Ni [Fm-3m] | PBE | volume: 10.9 Å³/atom; vs observed: volume = 10.94 Å³/atom (diffraction)
anatase O₂Ti | RPBE | volume: 12.0 Å³/atom; vs observed: volume = 11.17 Å³/atom (diffraction)